Simulation summary

Crystal  Symmetry  System  Functional  Remark  Result  experiment
orthorhombic NiGe  -  -  r2SCAN  -  formation energy -0.27 eV/atom  -
triclinic Sc₆HfNb₅O₂₄  P1̄  -  r2SCAN  the magnetic order is undecided  largest atomic moment 0.39 μB; magnetisation 0.03 T; lead of parallel spins over the best other order 4 meV per magnetic atom  -
orthorhombic LaGdO₃  Pnma  site: Gd  an estimate of Ce³⁺'s light (PBEsol ΔSCF and a learned potential's force constants)  -  estimated Stokes shift of Ce³⁺ 0.24 eV; estimated width of each of Ce³⁺'s two emission bands at 300 K 207 meV  -
monoclinic Li₂SrLaMgScN₄  P2₁  -  HSE06  -  calculated band gap 2.66 eV  -
trigonal InNbBO₃N  P3  -  r2SCAN  -  formation energy -2.00 eV/atom  -
(011)-oriented monoclinic K₃HgInTeS₃ surface  P2₁/c  -  r2SCAN  -  ionization energy 4.05 eV  -
cubic Pt₄Ga₃Ge₅  P4̄3m  -  r2SCAN  -  volume 17.8 Å³/atom  -
I-Cu₂WS₄  I4̄2m  -  r2SCANh  -  calculated least direct gap 2.69 eV; calculated band gap with spin-orbit coupling 2.34 eV; density 4.66 g/cm³; energy above competing phases 0 meV/atom  band gap 2.1 eV (powder, diffuse reflectance)
orthorhombic Rb₆Cu₃MnTa₂Se₄S₈  Fddd  -  r2SCAN  the magnetic order is undecided  net magnetic moment 0.00 μB/atom  -
orthorhombic V₇Si₁₆  F222  -  r2SCAN  the magnetic order is undecided  net magnetic moment 0.03 μB/atom  -
TaMoSe  P4/nmm  -  rev-vdW-DF2  -  volume 18.4 Å³/atom  -
triclinic CuSb₃₁O₄₈  P1  -  HSE06  -  calculated band gap 1.54 eV  -